First-principles data

ReZrS$_{3}$Te [P3m1, No. 156], (0001) biaxial strain, ε = +2.4% by r²SCAN -> near-Fermi-level density of states (DOS, window half-width ≈ 0.2 eV) 0.624 states/eV per atom
CrMoN2 [P3m1] by PW91 (remark: doubtful: it includes the strain energy of another functional's geometry) -> ΔE$_{f}$ -0.7 eV per atom
Ti$_{2}$ScKO$_{6}$ [P4/mmm, No. 123] by PBE -> ΔE$_{f}$ -2.8 eV per atom
ordered Al$_{0.75}$In$_{0.25}$ [I4/mmm, No. 139], biaxially strained by +2% in the (001) plane, cell otherwise fixed by PET-OMat-S (machine-learned potential) (remark: without LO-TO splitting) -> highest Γ-point phonon frequency 219 cm^-1
Fe$_{3}$O$_{5}$ [Amm2, No. 38] by MACE-MPA-0 (machine-learned potential) (remark: doubtful) -> lowest optical phonon frequency at Γ (imaginary shown as negative) 106.4 cm^-1
H2TeO4 [P212121], -1.5% biaxial strain in the (001) plane by r2SCAN+D3(BJ) -> lattice parameter along the a axis 4.576 Å, lattice constant b 7.576 Å, cell parameter along the c axis 8.734 Å, mass per unit volume 4.247 g cm⁻³, average nearest-neighbor distance ⟨d$_{NN}$⟩ 1.322 Å, shortest H–neighbor distance in the first coordination shell 0.986 Å
rock-salt ZrN, under uniaxial strain of -1.6% in the [001] direction by SevenNet-l3i5 (machine-learned potential) -> volume 12 Å^3/atom [expt.: unstrained ZrN (Fm-3m): volume 11.99 Å³/atom (diffraction)]
Ti$_{2}$HfBaO$_{7}$ [Imma, No. 74], at a pressure of 4 GPa by MACE-MPA-0 (machine-learned potential) -> volume 12 Å^3/atom
MgGeO$_{3}$ [Cm, No. 8] by PBE -> volume 11 Å^3/atom [expt.: MgGeO3 (C2/c): volume 10.88 Å³/atom (293 K, diffraction)]
Ru$_{2}$Nb [Fd$\bar{3}$m, No. 227] by PBEsol -> volume 15 Å^3/atom
ordered NaBiS$_{1.5}$Te$_{0.5}$ [Cm, No. 8], under uniaxial strain of +1.6% in the [100] direction by PBE -> m$_{h}$* (harmonic average over directions) 0.718 m_0, elastic strain energy 0.691 meV per atom, uniaxial stress (tension positive) 0.604 GPa
CdBr$_{2}$, 2D sheet by PBEsol -> average in-plane Young's modulus of the sheet 25.71 N/m